[HSE06+D3(BJ)] GaS in R-3m, -2% uniaxial strain along [11-20]: theoretical direct gap Eg,dir = 2.815 eV [experiment: GaS (3-layer polytype, R-3m): band gap = 2.55 eV (film, room-temperature photoluminescence)]
[DD-RSH-CAM] CoVSi in F-43m: theoretical direct gap Eg,dir = 1.606 eV
[DFT (PBEsol)] SnPb4Se3Te2 in R3m: theoretical direct gap Eg,dir = 0.168 eV
[TPSSh] wurtzite CdSe in P63mc, -0.75% uniaxial strain along [11-20]: theoretical direct gap Eg,dir = 1.381 eV [experiment: unstrained CdSe (hexagonal, P63mc): band gap = 1.7 eV]
[hybrid DFT (HSE06)] Ta2MgO6 in Imm2: theoretical direct gap Eg,dir = 4.633 eV [experiment: Ta2MgO6 (P42/mnm): optical gap = 4.28 eV (at an unstated temperature, from the absorption edge in transmission, on a single crystal)]
[LAK] monoclinic fergusonite NbLuO4: theoretical direct gap Eg,dir = 4.378 eV
[hybrid DFT (HSE06)] BeZnSe2 in I-42d, sheared by +1.5% between the [110] and [001] axes: theoretical direct gap Eg,dir = 3.564 eV
[HLE16] MgS in P42/mnm: theoretical direct gap Eg,dir = 5.033 eV